First-principles data

When trigonal Mg<sub>2</sub>CdPAs (space group P3m1, No. 156) (-1.2% isotropic strain within the (0001) plane) is calculated with DFT-PBE, the E<sub>strain</sub> is 2.711 meV/atom and the average in-plane normal stress (+ tensile, − compressive) is -1.626 GPa.
We ran DFT (LDA) on tetragonal ZnGeO<sub>2</sub> (space group P4mm, No. 99) (remark: without LO-TO splitting) and found that its maximum zone-center phonon frequency (no LO-TO splitting) is 588 1/cm.
We ran Stillinger-Weber (force field) on Cd4SSe2Te (space group Pm) and found that its G<sub>VRH</sub> is 29.16 GPa and its Hill Young's modulus E<sub>H</sub> is 73.67 GPa.
We ran DFT-PBE on monoclinic FeCo<sub>2</sub>Pt (space group Cm, No. 8) (+1.5% axial strain in the [001] direction) and found that its net magnetic moment μ is 1.6 μ_B/atom.
We ran DFT-PBEsol on orthorhombic Sc<sub>2</sub>PBr (space group Ima2, No. 46) (cell parameters taken from In<sub>2</sub>PBr) and found that its near-Fermi-level density of states (DOS, window half-width ≈ 0.4 eV) is 0.947 states/eV per atom.
When trigonal HfTe<sub>2</sub> (space group P-3m1, No. 164) (+1.2% axial strain in the [0001] direction) is calculated with PBE+D3(BJ), the mean lateral strain ε<sub>lat</sub> is -0.158 %.
We ran DFT-PBE on baddeleyite-type TiO<sub>2</sub> and found that its E<sub>form</sub> is -3.0 eV per atom. As measured, TiO2 (phase not stated) has a formation enthalpy of -944.7 kJ/mol, or -3.264 eV/atom (298 K).
We ran HSE06@PBE on a sheet of Sn2SO (+1% biaxial strain in its plane) and found that its theoretical electronic band gap is 2.1 eV.
We ran DFT-PBE on CaF2-type NiSi<sub>2</sub> (at p = 8 GPa) and found that its cell length a is 5.356 angstrom, its mass density is 4.967 g/cm^3, its mean nearest-neighbour distance is 2.319 angstrom, its distance from nickel to the closest atom in its first coordination shell is 2.319 angstrom, its maximum distance from Ni to its first-shell neighbors is 2.319 angstrom and its relative change in volume ΔV/V<sub>0</sub> is -4.736 %. In the lab, NiSi2 (Fm-3m) at ambient pressure shows a density of 4.83 g/cm³. In the lab, NiSi2 (cubic Fm-3m) at ambient pressure shows a = 5.406 Å (diffraction).
We ran GFN1-xTB (tight binding) on trigonal ordered Ge<sub>0.625</sub>Si<sub>0.375</sub> (space group P3m1, No. 156) and found that its mean atomic volume is 23 Å^3/atom.
When trigonal In<sub>3</sub>AlGa<sub>2</sub>As<sub>6</sub> (space group P31m, No. 157) is calculated with DFT-r2SCAN (remark: without LO-TO splitting), the maximum zone-center phonon frequency (no LO-TO splitting) is 337 1/cm.
When Sn4S7Se (space group R3m) is calculated with DFT-HSE06, the theoretical electronic band gap is 1.7 eV.
We ran DFT-r2SCAN on orthorhombic Hf<sub>2</sub>NbTi<sub>5</sub>Si<sub>8</sub> (space group Pmm2, No. 25) (-2.4% isotropic strain within the (010) plane) and found that its near-Fermi-level density of states (DOS, window half-width ≈ 0.4 eV) is 0.532 states/eV per atom, its E<sub>strain</sub> is 10.23 meV/atom and its average in-plane normal stress (+ tensile, − compressive) is -4.290 GPa.
We ran DFT-r2SCAN on orthorhombic ScTaGe<sub>4</sub> (space group F222, No. 22) (+1.6% axial strain in the [100] direction) and found that its near-Fermi-level density of states (DOS, window half-width ≈ 0.2 eV) is 0.324 states/eV per atom.
When Ni8In3Bi (space group P-6m2) is calculated with DFT-PBE, the near-Fermi-level density of states (DOS, window half-width ≈ 0.4 eV) is 0.745 states/eV per atom.
We ran DFT-r2SCAN on tetragonal BiNbO<sub>4</sub> (space group I-4m2, No. 119) (at p = 20 GPa) and found that its mean atomic volume is 14 Å^3/atom. As measured, BiNbO4 (P-1) at ambient pressure has a volume of 13.55 Å³/atom (diffraction).
We ran PBE+rVV10L on cubic ZrRu<sub>3</sub>C (space group Pm-3m, No. 221) and found that its theoretical electronic band gap is 0.0 eV.
When tetragonal LiAlO<sub>2</sub> (space group I4/mmm, No. 139) (at p = 8 GPa) is calculated with PBE+D3(BJ), the mean atomic volume is 10 Å^3/atom. When LiAlO2 (P41212) at ambient pressure is measured, the volume is 10.52 Å³/atom (diffraction).
When Al2B4N5As (space group Cm) is calculated with DFT (LDA) (remark: doubtful: the cells may differ in a second way, such as a distortion that only some of them made, so their differences needn't come from the stated change), the near-Fermi-level density of states (DOS, window half-width ≈ 0.4 eV) is 0.057 states/eV per atom.
When MgCd2S2Se (space group P3m1) is calculated with DFT-PBEsol, the mean atomic volume is 25 Å^3/atom.
We ran RPBE on Os2MgZn4Ga (space group R-3m) and found that its near-Fermi-level density of states (DOS, window half-width ≈ 0.2 eV) is 0.401 states/eV per atom.
We ran DFT (LDA) on tetragonal AuSe<sub>3</sub> (space group P4/mmm, No. 123) and found that its near-Fermi-level density of states (DOS, window half-width ≈ 0.2 eV) is 0.429 states/eV per atom and its mean Fermi velocity ⟨v<sub>F</sub>⟩ is 11.34 10⁵ m/s.
When WC-type TaAs is calculated with DFT-r2SCAN, the near-Fermi-level density of states (DOS, window half-width ≈ 0.2 eV) is 0.133 states/eV per atom.
When bcc Au is calculated with rVV10, the near-Fermi-level density of states (DOS, window half-width ≈ 0.2 eV) is 0.299 states/eV per atom and the mean Fermi velocity ⟨v<sub>F</sub>⟩ is 13.55 10⁵ m/s.